Calculated properties

crystal & space group & theory & result & experiment \\
\hline
CsSrTmBr6 & P312 & r2SCAN+rVV10 & enthalpy of formation -2.2 eV per atom & - \\
ScRhPtIn & I-4m2 & r2SCAN & Fermi-level density of states 0.26 per eV per atom & - \\
Sc4Ru2PtIn & R-3m & r2SCAN & imaginary dielectric function ε2 (interband only) at 0.5 eV 71; imaginary dielectric function ε2 (interband only) at 0.75 eV 81; imaginary dielectric function ε2 (interband only) at 1 eV 56; imaginary dielectric function ε2 (interband only) at 1.25 eV 27; imaginary dielectric function ε2 (interband only) at 1.5 eV 16; imaginary dielectric function ε2 (interband only) at 2 eV 11 & - \\
La3Zn2Si2 & Immm & r2SCAN & ħω_p 1.89 eV; root-mean-square Fermi velocity 3.08 ×10⁵ m/s; resistivity–mean free path product (ρλ) 46.2 ×10⁻¹⁶ Ω m²; minimum plasma frequency 0.82 eV; ωp,max 2.89 eV; best-axis ρλ 20.7 ×10⁻¹⁶ Ω m² & - \\
Hf6Ge2B & P-62m & r2SCAN & ħω_p 3.22 eV; root-mean-square Fermi velocity 4.26 ×10⁵ m/s; resistivity–mean free path product (ρλ) 20.4 ×10⁻¹⁶ Ω m²; minimum plasma frequency 2.19 eV; ωp,max 4.64 eV; best-axis ρλ 9.91 ×10⁻¹⁶ Ω m² & - \\
KCa2Nb3O10 & P21/m & r2SCAN & cell volume per atom 14 Å^3/atom & volume 13.85 Å³/atom (diffraction) \\
tetragonal scheelite BiVO4 & I41/a & r2SCAN & bulk modulus B 137 GPa & BiVO4 (C2/c): bulk modulus 150 GPa \\
Gd2V2O7 & P-1 & r2SCAN+U & me* (12° from [100]) 4.1 m0; conduction-band effective mass at 16° from the normal to the (001) plane 14 m0; effective electron mass at 9° to the b* axis 25 m0 & - \\